- SnSi4C5 (I-4m2): DFT-r2SCAN formation energy per atom -0.07 eV per atom
- TaVN2 (P-6), uniaxially strained by +1.5% along [1-100]: DFT-PBE avg. transverse strain εT -0.389 %
- Cs3YbF6 (Fm-3m): SevenNet-0 (machine-learned potential) lowest optical phonon frequency at Γ (imaginary shown as negative) -45.14 cm⁻¹
- BaPbHf2O6 (P4/mmm): DFT-HSE06 calculated band-gap energy 4.76 eV
- NbSb2 (niobium diantimonide) (C2/m): DFT-r2SCAN cell volume per atom 22.9 A^3/atom [observed: volume = 22.35 Å³/atom (diffraction)]
- Cs4RhPtF12 (P-3m1): SevenNet-l3i5 (machine-learned potential) C44 5.34 GPa
- ZrW2MoN4 (P2/m): DFT-PBE (remark: doubtful: it includes the strain energy of another functional's geometry) formation energy per atom -0.63 eV per atom
- ScVSi2S2 (P4mm): revTPSS average DOS within approximately ±0.2 eV of the Fermi level 0.461 states/eV per atom
- Zr2TiPtSi4 (Pm): DFT-PBE average DOS within approximately ±0.2 eV of the Fermi level 0.507 states/eV per atom
- W3MoS8 (P-6m2), (0001) biaxial strain, ε = -0.75%: GFN1-xTB (tight binding) cell volume per atom 16.9 A^3/atom
- BAlAsBi (R3m): PET-OMat-S (machine-learned potential) lowest optical phonon frequency at Γ (imaginary shown as negative) 65.87 cm⁻¹
- BiF3 (bismuth trifluoride) (Pnma): PBE+D3(BJ) formation energy per atom -2.49 eV per atom [observed: formation enthalpy = -899.6 kJ/mol (solution calorimetry)]